Calculated properties

2H-CuAlO2 (P63/mmc, hexagonal), +0.8% uniaxial strain parallel to [11-20] by r²SCAN => atomic volume 10.0 A^3/atom [experimental value: unstrained CuAlO2 (P63/mmc): volume 9.99 Å³/atom (diffraction)]
Ta5Fe4Co (P4/mmm, tetragonal) by PBEsol+SOC => calculated band gap 0.00 eV